DFT results

[DFT-HSE06] Bi3SbSe6, 2D form (remark: doubtful): IP = 6.13 eV
[MACE-MPA-0+D3(BJ) (machine-learned potential)] TiSiO4 (space group P2), -1% biaxial strain in the (001) plane: atomic volume = 14.8 Å^3/atom
[PET-OMat-S (machine-learned potential)] Al2BiLaO6 (space group P4/mmm): atomic volume = 11.0 Å^3/atom
[DFT-PBE] magnesium hydride (space group Imma), started as Imma: atomic volume = 17.1 Å^3/atom [experimental value: MgH2 (P42/mnm): volume = 10.27 Å³/atom (diffraction)]
[DFT-PBE] RuW3 (space group P2/m), +3.6% shear strain between [010] and [100]: DOS within ~0.2 eV of EF = 0.877 states/eV per atom, average band velocity magnitude at EF = 4.377 10⁵ m/s, strain energy per atom = 6.972 meV/atom, τ_shear = 4.047 GPa
[SCAN] Al2BiScO6 (space group R3): calculated electronic band gap = 2.89 eV
[GW (G0W0@PBE)] Sc2Ge2Se5 (space group P-3m1) (remark: doubtful: differences from other cells or methods may come from unequal k-meshes, smearings or other settings): calculated direct band gap = 1.081 eV
[HSE06@PBE] TaYLa2O7 (space group Cmmm), at 5 GPa: calculated electronic band gap = 4.75 eV
[DFT-PBE] ordered GaP0.25As0.75 (space group Amm2): E_form = -0.36 eV atom⁻¹
[PET-MAD-S 1.6 (machine-learned potential)] Al2Mg3N4 (space group C2/c), -1.5% uniaxial strain along [001]: atomic volume = 10.8 Å^3/atom
[DFT (LDA)] alpha-SnO (space group P4/nmm): DOS within ~0.2 eV of EF = 0.050 states/eV per atom
[PBE+D3(BJ)] ordered In0.5Ga0.5Te (space group R3m) (remark: without LO-TO splitting): highest-frequency Γ mode without LO–TO splitting = 241 cm^-1